compound & space group & method & remark & ΔH$_{f}$ [eV/atom] & experimental value \\
\hline
KLaTi$_{2}$O$_{6}$ & Amm2 & LAK & doubtful: it includes the strain energy of another functional's geometry & -3.44 & - \\
Y$_{2}$PCl$_{3}$ & P4/mmm & DFT (PBEsol) & - & -1.80 & - \\
PtCu & P$\bar{6}$m2 & r2SCAN meta-GGA & - & -0.16 & - \\
CuGe2SnTe5 & P3m1 & DFT-LDA & doubtful: it includes the strain energy of another functional's geometry & -0.05 & - \\
Cu$_{3}$HgC & Pm$\bar{3}$m & DFT (PBE) & - & 0.40 & - \\
Pb$_{2}$SnHfS$_{6}$ & Amm2 & DFT (PBEsol) & - & -0.64 & - \\
Mg$_{6}$Sb$_{3}$As & R$\bar{3}$m & SevenNet-l3i5 (machine-learned potential) & - & -0.34 & - \\
GeTe$_{3}$O & Cm & DFT (PBE) & doubtful: it includes the strain energy of another functional's geometry & -0.19 & - \\
Au2PbSnS5 & P3m1 & rev-vdW-DF2 & - & -0.21 & - \\
LaYAl$_{2}$O$_{6}$ & R32 & SevenNet-l3i5 (machine-learned potential) & - & -3.29 & - \\
titanium digermanide & I4/mmm & PET-OMat-S (machine-learned potential) & - & -0.27 & - \\
cubic perovskite RbVF$_{3}$ & - & RPBE & doubtful: it includes the strain energy of another functional's geometry & -2.51 & - \\
indium oxide & Pnma & DFT (PBEsol) & doubtful: it includes the strain energy of another functional's geometry & -1.41 & In2O3 (cubic, Ia-3): formation enthalpy = -925.79 kJ/mol (298.15 K) \\
GeSi$_{3}$O$_{8}$ & C2/m & r2SCAN meta-GGA & doubtful: it includes the strain energy of another functional's geometry & -2.63 & - \\
zinc-blende SiGe & F$\bar{4}$3m & r2SCAN meta-GGA & - & 0.02 & - \\
AlSn$_{2}$N & P6$_{3}$/mmc & WC & - & 0.25 & - \\
HfZr3O8 & P-42m & SevenNet-0 (machine-learned potential) & - & -3.39 & - \\
TaNbW$_{2}$Al$_{12}$ & Pmmm & DFT-LDA & doubtful: it includes the strain energy of another functional's geometry & -0.25 & - \\
GaAlBi2 & Cm & MACE-MPA-0 (machine-learned potential) & - & 0.04 & - \\
TiWPS & P$\bar{6}$m2 & LAK & doubtful: it includes the strain energy of another functional's geometry & -0.48 & - \\
MoSi$_{3}$C$_{4}$ & P3m1 & DFT-LDA & doubtful: it includes the strain energy of another functional's geometry & 0.03 & - \\
CdGeNP & P3m1 & PET-OMat-S (machine-learned potential) & - & 0.09 & - \\
Mg$_{3}$HgSe$_{2}$Te$_{2}$ & Pmmm & PET-OMat-S (machine-learned potential) & - & -0.70 & - \\
mohite (dicopper tin trisulfide) & - & revPBE+D3 & - & -0.42 & formation enthalpy = -264 kJ/mol (from its formation enthalpy from sulphides) \\